Simulation summary

PBEsol run on Zr2TaCo2Si3 (Cmc21), -0.8% biaxial strain in the (001) plane finished: longest distance from Zr to its first shell of neighbours = 3.398 Å, strain normal to the (001) plane = 0.530 %
PBEsol run on HgZnS2 (R3m) finished: shear modulus (Hill average) = 22.39 GPa, Young's modulus (Hill average) = 60.40 GPa, elastic constant C11 = 96.68 GPa, elastic constant C12 = 47.39 GPa, elastic constant C13 = 48.40 GPa
rev-vdW-DF2 run on 1T-FeCl2, biaxially strained by -3% in the (0001) plane finished: net magnetic moment = 1.3 μB/atom; vs observed: unstrained FeCl2 (R-3m): saturation moment per atom = 1.467 μB (single crystal, in a saturating field, 4.2 K, saturation magnetisation above the metamagnetic transition)
PBE run on MoCr2Si6 (C222) finished: computed smallest direct gap = 0.429 eV